SCAN gives YIn2AlO6 (yttrium indium aluminum oxide) (R3, no. 146) (uniaxial [0001] strain of +1.6%) an electron effective mass of 0.32 m_e. PBE+D3(BJ) gives Al2Ga6Te3Se3S2 (Pm) a volume per atom of 26 Å3/atom. DFT (r2SCAN) gives TaW2MoS8 (P3m1) a density of electronic states g(E) within roughly 0.4 eV on either side of the Fermi level of 0.165 states/eV per atom. rev-vdW-DF2 gives a two-dimensional structure of SnS2 (tin sulfide) (at the lattice parameters of PtS2) an electron affinity χ of 5.2 eV. DFT (PBEsol) predicts that BaCaHf2O6 (barium calcium hafnium oxide) (P4/mmm, no. 123) (remark: doubtful) has a hole effective mass (harmonic mean over directions) of 1.238 m_e. DFT (LDA) predicts that LiScZr2O6 (lithium scandium zirconium oxide) (C2/m, no. 12) has a hole effective mass (harmonic mean over directions) of 1.377 m_e. PET-OMAD-S (machine-learned potential) gives Ni2Ge (nickel germanide) (P63/mmc, no. 194) (pressure: 15 GPa) a volume per atom of 11 Å3/atom. r²SCAN+D3(BJ) gives NbS2Cl2 (C2/m) an electron effective mass of 1.90 m_e. GW (G₀W₀@PBE) predicts that W2SSe3 (P3m1, no. 156) (-0.75% (0001) biaxial strain) (remark: doubtful) has a calculated E_g of 1.2 eV. DFT (PBE) predicts that the Nb-W-Mo compound NbWMo2 (Cmm2, no. 35) (uniaxial [100] strain of -1.5%) has a volume per atom of 16 Å3/atom. DFT (LDA) predicts that Ta3Mo2C5 (tantalum molybdenum carbide) (Immm, no. 71) has a density of electronic states g(E) within roughly 0.2 eV on either side of the Fermi level of 0.454 states/eV per atom. DFT (PBEsol) predicts that Na2MgSe2 (Ibam) (+2.4% uniaxial strain along [001]) has a unit-cell parameter a of 7.003 Å, a b of 11.25 Å, a c of 6.452 Å, a theoretical density of 2.982 g/cm³, a mean nearest-neighbour (NN) spacing of 2.684 Å and a shortest Se–neighbor distance in the first coordination shell of 2.573 Å. PET-OMat-S (machine-learned potential) gives In3NPAs (P3m1, no. 156) a bulk modulus B_0 of 62 GPa. PW91 predicts that Sc2AlSb3 (scandium aluminum antimonide) (P-6m2, no. 187) has a density of electronic states g(E) within roughly 0.2 eV on either side of the Fermi level of 0.316 states/eV per atom. Measurements on unstrained PVO4 (Cmcm) find an ordered moment of 0.8 μB (for V, 2 K, neutron powder diffraction). PW91 gives CrVO4-type PVO4 (ε = -3.6% along [100], all other strain components zero) (remark: not the ground state) a highest spin moment of any atom of 1.897 Bohr magnetons. DFT (PBE) predicts that BC2O (Pmm2, no. 25) (at the lattice parameters of BC2N) has a density of electronic states g(E) within roughly 0.2 eV on either side of the Fermi level of 0.200 states/eV per atom and a Fermi velocity averaged over the Fermi surface of 5.943 10⁵ m/s. DFT (r2SCAN) gives TiTaSi2 (titanium tantalum silicide) (P4/mmm, no. 123) a volume per atom of 17 Å3/atom. SCAN gives Ni3Co4 (I4/mmm) (remark: doubtful: it includes the strain energy of another functional's geometry) an enthalpy of formation of 0.0 eV per atom. DFT (LDA) gives orthorhombic TaLaO4 (+1.5% (001) biaxial strain) a largest La–ligand distance in the first coordination shell of 2.959 Å. DFT (PBEsol) gives In2Li2RbCs3F12 (R3m, no. 160) an electron effective mass of 0.65 m_e. hybrid DFT (HSE06) gives a two-dimensional structure of InS (indium sulfide) a calculated E_g of 2.6 eV. In experiments on LiBF4 (P3121), the formation enthalpy is -1839 kJ/mol (298 K, reaction calorimetry). DFT (PBE) gives LiBF4 (Cmcm, no. 63) an enthalpy of formation of -2.9 eV per atom. SCAN gives TiTaGe2 (Pmm2) (+1% biaxial strain in the (100) plane) a density of electronic states g(E) within roughly 0.2 eV on either side of the Fermi level of 0.411 states/eV per atom and a Fermi velocity averaged over the Fermi surface of 6.278 10⁵ m/s. r²SCAN+rVV10 gives HfPtS4 (hafnium platinum sulfide) (P2/m, no. 10) (at the lattice parameters of HfPtSe4) a calculated direct band gap of 1.304 eV.